Computed values

We ran PET-MAD-S 1.6 (machine-learned potential) on BaCaAg4Ge4 (space group P4/mmm, tetragonal) ((1+1) SL) and found that its atomic volume is 21.6 Å³/atom.
We ran PET-MAD-S 1.6 (machine-learned potential) on ordered RuSi0.5Ge0.5 (space group P-3m1, trigonal) ((3+3) SL) and found that its atomic volume is 13.0 Å³/atom.
We ran DFT-PBEsol on HfVFeNi (space group P4mm, tetragonal) and found that its atomic volume is 13.3 Å³/atom.
When NdGa2Sb (space group P4/mmm, tetragonal) is calculated with DFT-PBEsol, the atomic volume is 21.6 Å³/atom.
When AgAlS2 (P3m1) is measured, the volume is 18.14 Å³/atom (diffraction). We ran DFT-r2SCAN on AgAlS2 (space group P3m1) and found that its atomic volume is 18.3 Å³/atom.
When Zr4Co4NiPd (space group Pmmm, orthorhombic) ((1+1) SL) is calculated with DFT-r2SCAN, the atomic volume is 15.4 Å³/atom.
When BaSrNi2Zn2Si2Ge2 (space group P2, monoclinic) ((2+2) SL) is calculated with DFT-r2SCAN, the atomic volume is 18.8 Å³/atom.
In the lab, PdSn4 (Ccce) shows a volume of 23.55 Å³/atom (diffraction). We ran DFT-r2SCAN on PdSn4 (space group Ccce, orthorhombic) and found that its atomic volume is 24.2 Å³/atom.
When MnNiN (space group P21212, orthorhombic) ((2+2) SL) is calculated with SevenNet-0 (machine-learned potential), the atomic volume is 9.8 Å³/atom.
When FeCo2Ir2ZnGa2 (space group P4/mmm, tetragonal) ((2+2) SL) is calculated with DFT-r2SCAN, the atomic volume is 12.6 Å³/atom.
When Hf2Ti2In2AlGa (space group Pmm2, orthorhombic) ((2+2) SL) is calculated with HSE12s+SOC, the atomic volume is 18.7 Å³/atom.
When EuLiTeH (space group P4/nmm, tetragonal) is calculated with SevenNet-0 (machine-learned potential), the atomic volume is 20.5 Å³/atom.
When Ti4NiPt (space group P4/nmm, tetragonal) ((2+2) SL) is calculated with DFT-r2SCAN, the atomic volume is 15.2 Å³/atom.
We ran DFT-HSE06 on Pb2CdS3 (space group Immm, orthorhombic) and found that its atomic volume is 24.5 Å³/atom.
When BaCuSi2 (space group Cmcm, orthorhombic) is calculated with DFT-r2SCAN, the atomic volume is 21.4 Å³/atom.
We ran PET-OMat-S (machine-learned potential) on CaCe3S4 (space group Cmmm, orthorhombic) and found that its atomic volume is 23.2 Å³/atom.